{"formula": "Pb2SSe", "sg": "R-3m", "case": "at 1.5 GPa", "xc": "DFT (PBE)", "remark": "without LO-TO splitting", "ω_max(Γ) [cm-1]": 188}
{"formula": "zinc-blende Sn0.5Ge0.5", "xc": "DFT (PBEsol)", "bulk modulus K [GPa]": 52}
{"formula": "Ge4SSeTe2", "sg": "Pm", "xc": "PET-MAD-S 1.6 (machine-learned potential)", "formation energy from the elements [eV/atom]": -0.09}
{"formula": "ZrVN2", "sg": "P4/mmm", "case": "on the lattice of ZrNbN2", "xc": "DFT (PBEsol)", "remark": "doubtful", "net spin moment [μB per atom]": 0.37}
{"formula": "Pd3Fe", "sg": "P4/mmm", "xc": "DFT (PBEsol)", "remark": "not the ground state", "density of states N(E) averaged over approximately EF ± 0.4 eV [states/eV per atom]": 1.086, "maximum local spin moment [μ_B]": 3.327, "measured": "Pd3Fe (ordered AuCu3 type, Pm-3m): ordered moment = 2.73 μB (for Fe)"}
{"formula": "Gd2InGe2", "sg": "P4/mbm", "xc": "PBE+U", "volume [Å3/atom]": 23.8, "measured": "volume = 22.78 Å³/atom (120 K, diffraction)"}
{"formula": "RuPdAl2", "sg": "P4/mmm", "xc": "SevenNet-0 (machine-learned potential)", "modulus of rigidity (Hill average) [GPa]": 49.49, "Hill Young's modulus EH [GPa]": 135.6, "single-crystal elastic constant C11 [GPa]": 255.2, "single-crystal elastic constant C12 [GPa]": 172.5, "single-crystal elastic constant C13 [GPa]": 142.7, "single-crystal elastic constant C33 [GPa]": 182.6}
{"formula": "IrPS", "sg": "Pmn21", "xc": "DFT (LDA)", "formation energy from the elements [eV/atom]": -0.88}